Calculations on Al₃As₆BGa₂ (Cm, No. 8) ((010) plane strained biaxially by +2.4%) with DFT-r2SCAN yield a V/N of 22.0 Å3/atom. Calculations on GeHf₂Si (Pmmm, No. 47) with PET-OMAD-S (machine-learned potential) (remark: without LO-TO splitting) yield a highest-frequency Γ mode without LO–TO splitting of 320 cm^-1. Calculations on Ag₂MgTi₄Zn (R3̄m, No. 166) with DFT-PBEsol (remark: without LO-TO splitting) yield a highest-frequency Γ mode without LO–TO splitting of 296 cm^-1. Calculations on BrF₃K₄ (Pmmm, No. 47) with DFT (LDA) (remark: doubtful: it includes the strain energy of another functional's geometry) yield a formation enthalpy of -2.54 eV/atom. With LAK, we obtain for NbO₂ (I4₁/amd, No. 141) an average DOS within approximately ±0.2 eV of the Fermi level of 0.234 states/eV per atom. Calculations on N₉P (R3̄, No. 148) with r2SCAN+rVV10 yield a conduction-band effective mass of 1.82 m₀. With DFT-PBEsol, we obtain for LiRbSe (P4/nmm, No. 129) (uniaxial strain ε = +1.2% along [100]) a lowest zone-center optical phonon frequency (negative if imaginary) of 67.37 cm^-1, a one-third of the trace of the high-frequency dielectric tensor of 4.206 and a zero-frequency electronic refractive index (directional average) of 2.051. Calculations on AgAl₃Co₂ (P3m1, No. 156) (at the lattice parameters of Co₂CuAl₃) with v2-sregTM yield an average DOS within approximately ±0.2 eV of the Fermi level of 0.577 states/eV per atom, an electron spin polarization in an energy window around E_F of -44.15 % and a maximum site-projected spin moment of 1.840 μ_B. With MACE-MPA-0 (machine-learned potential), we obtain for NaO₈S₂Sc (C2/m, No. 12) a Hill shear modulus of 21.34 GPa, a Hill-averaged Young's modulus of 52.71 GPa, a Poisson's ratio (Voigt–Reuss–Hill average) of 0.235, a longitudinal acoustic velocity (polycrystalline average) of 4.895 km s⁻¹, a transverse elastic wave velocity in the polycrystal of 2.881 km s⁻¹ and an elastic Debye temperature θ_D of 394.5 K. Calculations on VNi3Se4 (P-42m) (+2% biaxial strain in the (001) plane) with HSEsol yield a calculated bandgap of 0.00 eV. Calculations on Cu₇Nb₆ (R3̄m, No. 166) with DFT-r2SCAN yield a V/N of 14.4 Å3/atom. With DFT-HSE06, we obtain for Fe₄SnTi₃ (P4/mmm, No. 123) a calculated bandgap of 0.00 eV. Calculations on LiLu₂NbO₆ (P2₁/c, No. 14) with DFT-HSE06 yield a V/N of 11.7 Å3/atom. Calculations on Au₂Ga₅InSr₂ (C2, No. 5) with r2SCAN+SOC yield an average DOS within approximately ±0.2 eV of the Fermi level of 0.361 states/eV per atom. Calculations on Ba₂NbO₆Ru (P4/mmm, No. 123) (ordered, space group P4/mmm, 67% unlike pairs) with PET-OMat-S (machine-learned potential) yield a ΔE relative to the Fm3̄m configuration of 17.64 meV atom⁻¹. With PET-MAD-S 1.6 (machine-learned potential), we obtain for Hg₃S₂Te₃Zn₂ (Imm2, No. 44) a formation enthalpy of -0.40 eV/atom. With HSE06+D3(BJ), we obtain for S₄Se₂TaW₂ (P3m1, No. 156) ((0001) plane strained biaxially by +0.75%) an average DOS within approximately ±0.2 eV of the Fermi level of 0.173 states/eV per atom. With DFT-r2SCAN, we obtain for Be₂Mg₃Se₃Te₂ (R3m, No. 160) (at p = 4 GPa) a V/N of 19.3 Å3/atom. Calculations on Mn2Ga5 (P4/mbm) (+1.2% biaxial strain in the (110) plane) with DFT-PBEsol yield a V/N of 14.4 Å3/atom. Experiment gives unstrained Mn2Ga5 (P4/mbm) a volume of 15.19 Å³/atom (293 K, diffraction). With MACE-MPA-0 (machine-learned potential), we obtain for WPdSi (Pnma) (remark: doubtful: it relaxed to a cell whose proportions differ from the given one's by over 8%) a formation enthalpy of -0.27 eV/atom. Calculations on Co₆Ge₃Si (Cm, No. 8) ([001] axis strained by -3.6%, remaining dimensions unchanged) with DFT-r2SCAN yield a stress along the uniaxial loading direction (positive for tension) of -13.66 GPa. With EAM (force field), we obtain for AlCo₅Cu (I4mm, No. 107) (remark: doubtful: it relaxed to a cell whose proportions differ from the given one's by over 8%) a Hill shear modulus of 47.79 GPa, a Hill-averaged Young's modulus of 126.8 GPa, a single-crystal elastic constant C11 of 201.6 GPa, a single-crystal elastic constant C12 of 53.04 GPa, a single-crystal elastic constant C13 of 108.6 GPa and a single-crystal elastic constant C33 of 158.0 GPa. Calculations on orthorhombic KNbO₃ ([001]–[100] shear strain: +1.5%) with CHGNet 0.3.0 (machine-learned potential) yield a strain-induced change in total energy of 0.562 meV atom⁻¹ and a tangential stress of 0.874 GPa. With TM, we obtain for SrCaHf2O6 (Pmn21) (remark: doubtful: it includes the strain energy of another functional's geometry) a formation enthalpy of -3.50 eV/atom.